{"compound": "La2CuIn", "space_group": "P4/mmm, No. 123", "method": "DFT-PBE", "formation energy [eV per atom]": -0.3}
{"compound": "La3Ti2AlO9", "space_group": "P4/mmm, No. 123", "system": "+2% biaxial strain in the (100) plane, other dimensions held", "method": "DFT (LDA)", "density of states within about 0.4 eV of the Fermi level [states/eV per atom]": 0.274}
{"compound": "rock-salt ScN", "space_group": "Fm-3m", "method": "DFT-PBE", "volume [Å³ per atom]": 11, "lab value": "volume 10.94 Å³/atom (diffraction)"}
{"compound": "LiVSe2", "space_group": "R-3m, No. 166", "method": "PET-OMat-S (machine-learned potential)", "elastic constant C44 [GPa]": 28.71, "Poisson's ratio (Hill average)": 0.348, "longitudinal speed of sound in a polycrystal [km/s]": 3.862, "transverse speed of sound in a polycrystal [km/s]": 1.867, "elastic Debye temperature [K]": 235.6}
{"compound": "GeTe", "space_group": "F-43m, No. 216", "method": "PET-OMat-S (machine-learned potential)", "remark": "doubtful: it includes the strain energy of another functional's geometry", "formation energy [eV per atom]": 0.2, "lab value": "GeTe (R3m): formation enthalpy -7.8 kcal/mol, or -0.169 eV/atom (298 K)"}
{"compound": "HfNbC2", "space_group": "P4/mmm, No. 123", "method": "DFT (r2SCAN)", "formation energy [eV per atom]": -0.9}
{"compound": "Ti4Nb2CN5", "space_group": "P-3m1, No. 164", "method": "MS2", "density of states within about 0.4 eV of the Fermi level [states/eV per atom]": 0.341}
{"compound": "Ga2S2Te", "space_group": "I41md", "method": "DFT-PBEsol", "remark": "doubtful", "hole mass (harmonic mean over directions) [m_e]": 0.486}
{"compound": "Ti2Mo9Cu", "space_group": "C2/m, No. 12", "method": "DFT-PBEsol", "lattice constant a [Å]": 5.350, "lattice constant b [Å]": 8.773, "lattice constant c [Å]": 7.668, "density [g/cm³]": 9.439, "mean distance to the nearest neighbour [Å]": 2.649, "β of the conventional cell [°]": 90.01}
{"compound": "CdHgSe2", "space_group": "P3m1, No. 156", "method": "DFT-PBEsol", "lattice constant a [Å]": 4.329, "lattice constant c [Å]": 7.062, "density [g/cm³]": 6.822, "mean distance to the nearest neighbour [Å]": 2.647, "shortest distance from Hg to another atom [Å]": 2.656}
{"compound": "HfZrSnSe6", "space_group": "P3m1", "method": "DFT-PBE", "calculated band gap [eV]": 0.0}
{"compound": "TiZrPTe2", "system": "nanosheet, +4.8% uniaxial strain in its plane, at right angles to a shortest lattice vector", "method": "DFT-PBE", "density of states within about 0.2 eV of the Fermi level [states/eV per atom]": 0.461, "energy relative to the unstrained cell [meV/atom]": 17.20, "uniaxial stress, positive in tension [N/m]": 4.671}
{"compound": "MgZn4S5", "space_group": "R3m, No. 160", "method": "DFT-PBE", "calculated smallest direct gap [eV]": 2.356}
{"compound": "Sc2In2AlN5", "space_group": "Imm2, No. 44", "method": "DFT-PBEsol", "lattice constant a [Å]": 3.150, "lattice constant b [Å]": 4.535, "lattice constant c [Å]": 15.75, "density [g/cm³]": 6.148, "mean distance to the nearest neighbour [Å]": 2.183}
{"compound": "Zn2SSe", "space_group": "P3m1, No. 156", "method": "DFT-PBEsol", "hole mass (harmonic mean over directions) [m_e]": 0.333}
{"compound": "AuAgIn6", "space_group": "R-3m", "method": "LAK", "remark": "doubtful: it includes the strain energy of another functional's geometry", "formation energy [eV per atom]": 0.0}
{"compound": "InAl2GaAs3Sb", "space_group": "P1, No. 1", "method": "hybrid DFT (HSE06)", "calculated band gap [eV]": 1.2}
{"compound": "KScTi2O6", "space_group": "P4/mmm, No. 123", "method": "DFT-PBE", "hole mass (harmonic mean over directions) [m_e]": 1.172}
{"compound": "Ni3Co3Al2", "space_group": "P-6m2, No. 187", "method": "DFT-PBEsol", "formation energy [eV per atom]": -0.3}
{"compound": "GeSn5N8", "space_group": "Pm, No. 6", "method": "DFT-PBEsol", "mean distance from the Sn site to its 4 nearest neighbours [Å]": 2.040}
{"compound": "Ta2NbCN2", "space_group": "P3m1", "method": "DFT-PBEsol", "density of states within about 0.2 eV of the Fermi level [states/eV per atom]": 0.400, "Drude plasma energy (mean over directions) [eV]": 3.966, "Drude plasma energy (in the basal plane) [eV]": 4.746, "Drude plasma energy (along c) [eV]": 1.468, "resistivity times mean free path, ρλ (mean over directions) [10⁻¹⁶ Ω m²]": 13.70, "resistivity times mean free path, ρλ (in the basal plane) [10⁻¹⁶ Ω m²]": 9.644}
{"compound": "Lu2RuFeSi2", "space_group": "P-4m2", "method": "TPSS", "calculated band gap [eV]": 0.0}
{"compound": "Al5GaSb6", "space_group": "P31m", "method": "DFT-PBE", "shear modulus (Hill average) [GPa]": 28.50, "Young's modulus (Hill average) [GPa]": 71.52, "elastic constant C11 [GPa]": 90.54, "elastic constant C12 [GPa]": 31.91, "elastic constant C13 [GPa]": 22.12}
{"compound": "CrTiCO", "space_group": "Cm, No. 8", "method": "PW91", "density of states within about 0.4 eV of the Fermi level [states/eV per atom]": 0.660}
{"compound": "AuGaCl4", "space_group": "C2/m, No. 12", "system": "at 2 GPa", "method": "hybrid DFT (HSE06)", "calculated band gap [eV]": 3.3}
{"compound": "SrMgGe", "space_group": "F-43m", "method": "DFT-PBEsol", "electron effective mass [electron masses]": 0.08}
{"compound": "Li2TaNbO6", "space_group": "R-3, No. 148", "method": "MACE-MPA-0 (machine-learned potential)", "remark": "without LO-TO splitting", "highest zone-center phonon [cm⁻¹]": 883}
{"compound": "Ga2AlNAs2", "space_group": "Imm2, No. 44", "method": "DFT-PBEsol", "remark": "doubtful", "shear modulus (Hill average) [GPa]": 48.93, "Young's modulus (Hill average) [GPa]": 124.9, "Poisson's ratio (Hill average)": 0.276, "Vickers hardness (empirical estimate) [GPa]": 7.389, "longitudinal speed of sound in a polycrystal [km/s]": 5.581, "transverse speed of sound in a polycrystal [km/s]": 3.105}
{"compound": "Ba2NbSnO6", "space_group": "P4/mmm, No. 123", "system": "-0.75% biaxial strain in the (001) plane", "method": "PET-MAD-S 1.6 (machine-learned potential)", "energy relative to the unstrained cell [meV/atom]": 1.595, "mean in-plane stress, positive in tension [GPa]": -2.471}
{"compound": "h-BN", "system": "at 4.5 GPa", "method": "GFN1-xTB (tight binding)", "volume [Å³ per atom]": 8, "lab value": "BN (P63/mmc) at ambient pressure: volume 9.04 Å³/atom (diffraction)"}
{"compound": "Pd2MnNiO4", "space_group": "C2/m, No. 12", "method": "DFT-PBE", "mean distance from the Mn site to its 6 nearest neighbours [Å]": 1.941}
{"compound": "Nb2VN3", "space_group": "C2/m, No. 12", "method": "PET-OMat-S (machine-learned potential)", "volume [Å³ per atom]": 10}